At the rSCAN level, the (100) surface plane of SiGe (Iba2, #45) (6.8 Å film, hydrogen-capped) (remark: doubtful: it includes the strain energy of another functional's geometry) shows an excess energy per unit surface area vs. the bulk and free H2 molecules of 0.117 J/m2.
At the DFT (LDA) level, a sheet of rhombohedral CrCl3 (R-3) (1 layer) shows a highest spin moment of any atom of 3.121 Bohr magnetons.
According to revPBE, the neutral point defect V_Hf in hafnium oxysulfide (P2_13, #198) (24-atom cell) (remark: doubtful) has a total magnetic moment per cell of 0.200 Bohr magnetons and a highest spin moment of any atom of 0.050 Bohr magnetons.
At the DFT-PBEsol level, rock-salt AgCl (Fm-3m) shows a length of lattice vector a of 5.448 angstrom. Experiment gives it a = 5.558 Å (rock salt).
According to DFT-PBEsol, the (100) surface plane of W2Mo3 (C2/m, #12) (10.5 Å film) has an electronic DOS in a window of about ±0.2 eV centered on the Fermi energy of 0.836 states/eV per atom.
According to PET-MAD-S 1.6 (machine-learned potential), a neutral Br-on-Pt antisite in PtPBr (P3m1) (27-atom cell, from the pure elements) (remark: doubtful: it includes the strain energy of another functional's geometry) has a formation energy E_f of 1.41 eV.
According to DFT (LDA), Fe2AlGaF10 (C2/m, #12) has a volume per atom of 11.4 Å3/atom.
At the HSE06@PBE level, the (0001) surface of hexagonal diamond Si (P63/mmc) (12.7 Å film, hydrogen-capped) shows a calculated band gap Eg of 1.33 eV. When bulk Si (4-layer polytype, P63/mmc) is measured, the band gap is 1.2 eV (optical transmission).
At the DFT-PBE level, a (10-10)-oriented slab of MgCd2Zn3O6 (about 10 Å thick ({11-20} on the underlying hexagonal axes), with Cu for the outermost Cd) shows an E_vac − E_VBM of 5.84 eV.
According to DFT-PBE, the neutral point defect Mg_Ag in beta-AgMgSb (P4/nmm, #129) (24-atom cell) has a mean outward NN displacement Δr around the defect of 0.024 angstrom and a max. displacement of host atoms of 0.213 angstrom.
At the DFT (LDA) level, Mn3Sn (P6_3/mmc, #194) shows a net magnetic moment μ of 1.07 μB per atom.
According to DFT-PBE, the (100) surface plane of CaNi2As2 (I4/mmm, #139) (8.2 Å film) has an average nearest-neighbor distance of 2.447 angstrom, a separation of the film's two opposite outermost atomic planes of 6.678 angstrom and a minimum interatomic distance of 2.309 angstrom.
At the DFT-PBEsol level, the (100) surface plane of NiPt (C2/m, #12) (13.1 Å film) shows a net magnetic moment μ of 0.57 μB per atom.
At the PBE+D3(BJ) level, the point defect Cl_S (site 2 of 3) in Sn2S3Se (P3m1, #156) (under +1% of biaxial strain in the (0001) plane, 1 in 12) shows a length of lattice vector a of 3.746 angstrom, a length of lattice vector c of 11.70 angstrom, a mean dopant-site bond length (CN = 3) of 2.774 angstrom and a volumetric strain based on volume per atom of 0.455 %.
According to r2SCAN+D3(BJ), a 2D form of NbWS2Te2 (Cm, #8) (1 layer) (remark: doubtful) has a work function φ of 4.90 eV.
At the DFT-PBEsol level, the (110) surface plane of rutile germanium dioxide (9.4 Å film) shows a calculated band gap Eg of 1.36 eV. In the lab, bulk GeO2 (rutile, P42/mnm) shows a band gap of 4.68 eV (10 K, optical absorption).
At the DFT-r2SCAN level, C substituting for B in ScRh3B (Pm-3m) (25% C) shows a length of lattice vector a of 4.090 angstrom, a mean dopant-site bond length (CN = 6) of 2.021 angstrom and a volumetric strain based on volume per atom of -0.424 %.
At the rev-vdW-DF2 level, a 2D form of copper aluminum diselenide (Amm2, #38) (1 layer) shows an electronic DOS in a window of about ±0.2 eV centered on the Fermi energy of 0.199 states/eV per atom.
At the DFT-r2SCAN level, the (110) surface plane of L21 VMn2Al (10.1 Å film) (remark: doubtful) shows a work function φ of 4.48 eV.
According to DFT-PBEsol, the (10-10) surface plane of wurtzite cadmium telluride (P6_3mc, #186) (11.9 Å film) has an EA of 4.04 eV. In the lab, CdTe (zinc blende, F-43m) shows an electron affinity of 4.28 eV (300 K).
At the DFT-PBEsol level, TaNbCN (P-6) shows a stiffness matrix element C33 of 631.0 GPa, a stiffness matrix element C44 of 149.1 GPa and a Poisson's ratio (Voigt–Reuss–Hill average) of 0.292.
At the DFT-PBEsol level, the (11-20) surface plane of CoFe (P-6m2, #187) (3.6 Å film) shows a work function φ of 4.26 eV.
According to DFT-PBEsol, the (10-11) surface of Ag (R-3m) (7.4 Å film) has an electronic DOS in a window of about ±0.2 eV centered on the Fermi energy of 0.284 states/eV per atom.
According to SevenNet-l3i5+D3(BJ) (machine-learned potential), CuAlNCl (P3m1, #156) has an arithmetic mean of the Voigt and Reuss shear moduli of 46.77 GPa, an aggregate Young's modulus Y (VRH) of 125.1 GPa, a stiffness matrix element C11 of 222.7 GPa, a stiffness matrix element C12 of 107.1 GPa, a stiffness matrix element C13 of 68.95 GPa and a stiffness matrix element C33 of 222.6 GPa.